DFT results

CaLi₂ [No. 227]
functional: HSE12s
mean atomic volume: 28.9 A^3/atom
measured: volume 28.94 Å³/atom (diffraction)

YCuZn₄ [No. 160]
functional: SevenNet-l3i5 (machine-learned potential)
mean atomic volume: 16.7 A^3/atom

Nb2MoRu [Fm-3m]
functional: mBEEF
mean atomic volume: 15.9 A^3/atom

Sc₃Se₂S [No. 71], -1% uniaxial strain along [001]
functional: LDA
mean atomic volume: 18.4 A^3/atom

InGa₃P₄ [No. 6]
functional: GFN1-xTB (tight binding)
mean atomic volume: 23.2 A^3/atom

Cs2KRbAu2P2 [Pm]
functional: r2SCAN+SOC
mean atomic volume: 32.7 A^3/atom

La₃InO [No. 123]
functional: PBEsol
mean atomic volume: 24.9 A^3/atom

LaInTe [No. 129]
functional: PET-OMat-S (machine-learned potential)
mean atomic volume: 31.4 A^3/atom

LaCoBN [P4/nmm]
functional: LDA
mean atomic volume: 12.2 A^3/atom

Ti6IrPd [I4/mmm]
functional: HSE06
mean atomic volume: 15.9 A^3/atom

V₇Mo [No. 139]
functional: PBEsol
mean atomic volume: 13.2 A^3/atom

InGa₂Al₃Sb₆ [No. 156], +2% biaxial strain in the (11-20) plane
functional: r²SCAN
mean atomic volume: 31.1 A^3/atom